Calculated properties

| formula | space group | system | method | remark | result | observed |
|---|---|---|---|---|---|---|
| Nb2CuBe2 | P4/mbm, No. 127 | - | DFT (r2SCAN) | - | density 6.91 g/cm³; cohesive energy 4.98 eV/atom; states at Fermi level 0.479 per eV per atom | - |
| Li2IrPt | R-3m, No. 166 | - | r2SCAN+rVV10 | - | calculated band gap 0.00 eV | - |
| K2HgI4 | P-4m2, No. 115 | - | r2SCAN with spin-orbit coupling | - | band gap with spin-orbit coupling in r2SCAN 0.85 eV | - |
| TiP-type HfAs | - | - | DFT (r2SCAN) | - | phonon-limited resistivity at 300 K along the best direction 31.81 μΩ cm; ratio of the highest to the lowest resistivity by direction 1.68; phonon-limited resistivity at 77 K by Ziman's formula in r2SCAN 6.57 μΩ cm; rise of the phonon-limited resistivity with temperature at 300 K in r2SCAN 0.355 % per K; Drude lifetime of the electrons at 300 K in r2SCAN 14.0 fs; plasma energy in r2SCAN 3.08 eV | - |
| RbIrSi | P4/nmm, No. 129 | - | vdW-DF3-opt2 | - | formation energy -0.38 eV/atom | - |
| LuHSe | P63/mmc, No. 194 | - | DFT (r2SCAN) | - | density 9.00 g/cm³; energy above competing phases 38 meV/atom; cohesive energy 4.57 eV/atom | - |
| Hg2Zn3(CN)4Cl2 | C222, No. 21 | - | r2SCAN+rVV10 | - | formation energy -0.03 eV/atom | - |
| RbKPt3Se4 | Fmm2 | temperature: 300 | Boltzmann equation in PET-OMAD, on a structure that the potential relaxed and DFT didn't | - | mean lattice thermal conductivity at 300 K by the Boltzmann equation in a learned potential 0.81 W/(m K); lattice thermal conductivity in its best direction at 300 K by the Boltzmann equation in a learned potential 1.14 W/(m K); lattice thermal conductivity in its worst direction at 300 K by the Boltzmann equation in a learned potential 0.25 W/(m K); ratio of the best direction's lattice thermal conductivity to the worst's at 300 K by the Boltzmann equation in a learned potential 4.62; mean lattice thermal conductivity with one isotope of each element at 300 K by the Boltzmann equation in a learned potential 0.82 W/(m K); mean width of the phonons, as a share of their frequency, at 300 K by the Boltzmann equation in a learned potential 6.6 % | - |
| CsTaF6 | R-3, No. 148 | gap: own, wavelength: 589, thickness: 500 | r2SCAN with independent particles and r2SCAN's gap, where absorption reaches 1 per μm | by direct transitions alone, 0.05 eV above the indirect gap | photon energy at which absorption reaches 1 per μm 7.22 eV | - |
| Cu3Te2Se | Pmm2 | - | r2SCAN+rVV10 | - | least plasma energy over polarisations 1.02 eV; share of sunlight that a flat surface absorbs 51 %; plasmonic quality −ε1/ε2 at 633 nm 0.56; reflectance at 633 nm 46 %; transmittance of daylight through a film 10 nm thick 71 %; contrast of the reflectance between polarisations at 633 nm 53 points | - |
| KNH2 | P21/m, No. 11 | - | hybrid DFT (HSE06) | - | calculated least direct gap 3.68 eV | - |
| RbAlSi2O6 | Cc, No. 9 | - | DFT (r2SCAN) | - | calculated least direct gap 5.50 eV | - |
| K2PtSn2 | Cmmm, No. 65 | - | r2SCAN+rVV10 | - | volume 30.1 Å³/atom | - |
| Na2Mg11Ga6 | R-3m, No. 166 | - | DFT (r2SCAN) | - | formation energy -0.05 eV/atom | - |
| CsTlO2 | R-3m, No. 166 | - | DFT (r2SCAN) | - | formation energy -0.79 eV/atom | - |
| RuRhSb2 | P21/m, No. 11 | - | r2SCAN+rVV10 | - | density 10.13 g/cm³; energy above competing phases -11 meV/atom; cohesive energy 4.92 eV/atom; states at Fermi level 0.20 per eV per atom | - |
| tetragonal TlS | I4/mcm | - | r2SCAN+rVV10 | - | calculated band gap 0.60 eV | band gap = 1.1 eV (single crystal) |
| SrZnSb2 | Pnma, No. 62 | - | r2SCAN+rVV10 | only rough, in a semimetal | ratio of the second-greatest to the greatest of the three principal plasma energies 0.78 | - |
| KZnAs | P63/mmc, No. 194 | - | DFT (PBEsol) | - | volume 25.8 Å³/atom | volume = 26.43 Å³/atom (diffraction) |
| YBiOS2 | P4/nmm | - | r2SCAN+rVV10 | - | density-of-states mass of the electrons 0.97 mₑ; electron mass in the lightest direction 0.13 mₑ; electron mass in the heaviest direction 6.44 mₑ; electrons' distance to the next band at their edge 0.20 eV; density-of-states mass of the holes 1.05 mₑ; hole mass in the lightest direction 0.11 mₑ | - |
| CaMg5TlF | P4/nmm, No. 129 | - | r2SCAN+rVV10, from the Fermi surface | - | mean plasma frequency 5.04 eV | - |
| Ba2NF | I41/amd | - | DFT (r2SCAN) | - | volume 23.2 Å³/atom | - |
| β-Mg2P2O7 | C2/m | - | DFT (r2SCAN) | - | volume 10.7 Å³/atom | volume = 10.69 Å³/atom (diffraction) |
| Ba2CaO2I2 | I4/mmm | - | r2SCAN+rVV10 | - | net magnetic moment 0.00 μB/atom | - |